Simulation summary

PBE gives ZnTe in F-43m (-1% biaxial strain in the (111) plane) (remark: doubtful) a static dielectric constant of 11.9. Experimentally, unstrained ZnTe (cubic, F-43m) has a static permittivity of 9.7 (298 K). PBEsol gives ScLuO3 in P3m1 (+2.4% biaxial strain in the (0001) plane) a static dielectric constant of 23.8. PBE gives YAl2N3 in P-3m1 a static dielectric constant of 38.9. PBEsol predicts that hexagonal InGaO3 in P63/mmc has a static dielectric constant of 12.6. PBE predicts that BSb in F-43m has a static dielectric constant of 12.0. PBEsol predicts that AlGa2P3 in I-4m2 ((001) plane strained biaxially by +2%) has a static dielectric constant of 12.2. PBEsol gives chalcopyrite ZnSiP2 in I-42d (constrained to the ZnGeP2 lattice) a static dielectric constant of 12.9. Experimentally, unstrained ZnSiP2 (I-42d) has a static permittivity of 11.52 (average over crystal directions). PBEsol predicts that Ge3Si3N8 in C2 (+1.6% uniaxial strain along [001]) has a static dielectric constant of 10.7. PBE gives CsNaS in P4/nmm a static dielectric constant of 10.0. PBE gives half-Heusler ZrPtSn a static dielectric constant of 21.6. r²SCAN predicts that CsZnF3 in Pm-3m has a static dielectric constant of 9.6. PBEsol gives HfSnO4 in Cmmm ((001) plane strained biaxially by +2%) a static dielectric constant of 17.8. PBEsol predicts that BaPbZr2O6 in Pmm2 (-3% biaxial strain in the (001) plane, other dimensions held) has a static dielectric constant of 49.2. PBEsol gives Mg3P2 in P-3m1 ((0001) plane strained biaxially by -1%) a static dielectric constant of 20.1. PBEsol gives Cd5MgS5Se in P31m (remark: doubtful) a static dielectric constant of 9.2. PBE+D3(BJ) predicts that ScSbSe2Te in R3m has a static dielectric constant of 38.1. PBEsol predicts that wurtzite BeO in P63mc ((0001) plane strained biaxially by +1%) has a static dielectric constant of 7.3. Measurements on unstrained BeO (P63mc) find a static permittivity of 6.7 (at 1 GHz). PBEsol predicts that ScH3O3 in P63/m has a static dielectric constant of 19.0. PBE gives K4HgP2 in R-3m (remark: doubtful) a static dielectric constant of 8.7. PBE predicts that GaAlN2 in P3m1 (0.5 GPa) has a static dielectric constant of 9.6. PBEsol gives Sn2GeSiO8 in Cmmm (ε_[001] = -2.4%, uniaxial) a static dielectric constant of 12.8. PBEsol gives rocksalt CaSe in Fm-3m a static dielectric constant of 12.0. As measured, it has a static permittivity of 7.8. PBE predicts that MgO in Fm-3m has a static dielectric constant of 11.2. In the lab, MgO (Fm-3m) shows a static permittivity of 9.8 (bulk). PBE predicts that RbCdF3 in Pm-3m ((110) plane strained biaxially by -2.25%) has a static dielectric constant of 15.8.